Calculated properties

- Ca3 Si4 (space group Immm, No. 71): r²SCAN formation energy from the elements -0.51 eV per atom; vs experiment: Ca3 Si4 (P63/m): formation enthalpy -284.2 kJ/mol (powder, 298 K, Knudsen effusion mass spectrometry and microbalance)
- C1 Sn2 Ta2 (space group R-3m, No. 166): PBE formation energy from the elements -0.23 eV per atom
- ThHfSb (space group I4/mmm): r²SCAN+rVV10 formation energy from the elements -0.69 eV per atom
- Ba1 Ge1 In2 Te6 (space group C2/m, No. 12): r²SCAN+rVV10 formation energy from the elements -0.64 eV per atom
- CsPb4LaF12 (space group Cmmm): r²SCAN formation energy from the elements -3.00 eV per atom
- Cl3 Ge1 Rb1 (space group P2_1/m, No. 11): r²SCAN+rVV10 formation energy from the elements -1.56 eV per atom
- SrZnOSe (space group P63mc): r²SCAN formation energy from the elements -2.01 eV per atom
- La1 Na1 Te2 (space group R-3m, No. 166): r²SCAN formation energy from the elements -1.67 eV per atom
- Ni2Ga (space group C2/m): r²SCAN formation energy from the elements -0.33 eV per atom
- Pd2 Pt1 Sn3 (space group Cmcm, No. 63): r²SCAN formation energy from the elements -0.53 eV per atom
- defect chalcopyrite CdGa2Se4 (space group I-4, No. 82): r²SCAN+rVV10 formation energy from the elements -0.73 eV per atom
- Ga2 Pt1 Rh1 (space group Fm-3m, No. 225): r²SCAN formation energy from the elements -0.58 eV per atom
- K1 S2 Y1 (space group R-3m, No. 166): r²SCAN+rVV10 formation energy from the elements -2.21 eV per atom
- Bi2 S7 Zr2 (space group R-3m, No. 166): r²SCAN+rVV10 formation energy from the elements -1.13 eV per atom
- Y6FeSb2 (space group Pmm2): r²SCAN+rVV10 formation energy from the elements -0.64 eV per atom
- Au1 Ni1 Sn2 (space group P-3m1, No. 164): r²SCAN formation energy from the elements -0.20 eV per atom
- Pb1 Pd2 Sm1 (space group Fm-3m, No. 225): r²SCAN formation energy from the elements -0.72 eV per atom
- LaRuGa (space group Pnma): r²SCAN formation energy from the elements -0.50 eV per atom
- Cr1 Ge1 In2 O8 (space group Amm2, No. 38): PBE formation energy from the elements -1.58 eV per atom
- Be5 Sc1 (space group P6/mmm, No. 191): r²SCAN formation energy from the elements -0.21 eV per atom
- Te2 Th1 (space group P-62m, No. 189): r²SCAN+rVV10 formation energy from the elements -1.43 eV per atom
- o'-P2O5: r²SCAN formation energy from the elements -2.12 eV per atom; vs experiment: P4O10 (phase not stated): formation enthalpy -720 kcal/mol (298 K, relative to white phosphorus)
- Ag2 Ca3 Si4 (space group P-62m, No. 189): r²SCAN formation energy from the elements -0.46 eV per atom
- I6 K3 Lu1 (space group R-3, No. 148): r²SCAN+rVV10 formation energy from the elements -1.61 eV per atom
- O2 Sc2 Te1 (space group P-3m1, No. 164): r²SCAN formation energy from the elements -2.94 eV per atom
- Cs2NiF6 (space group Fm-3m): r²SCAN formation energy from the elements -2.50 eV per atom
- N2 Na1 V1 (space group Pna2_1, No. 33): r²SCAN formation energy from the elements -0.92 eV per atom
- W2MoReC4 (space group Pmm2): r²SCAN formation energy from the elements -0.13 eV per atom
- Cu1 K1 P1 Rb1 (space group P2_1/m, No. 11): r²SCAN+rVV10 formation energy from the elements -0.41 eV per atom
- K3 O4 V1 (space group P2_13, No. 198): r²SCAN formation energy from the elements -2.35 eV per atom
- Ac1 S2 Y1 (space group R-3m, No. 166): r²SCAN formation energy from the elements -2.27 eV per atom
- Cl2 Sr2 Te1 (space group P-3m1, No. 164): r²SCAN+rVV10 formation energy from the elements -2.56 eV per atom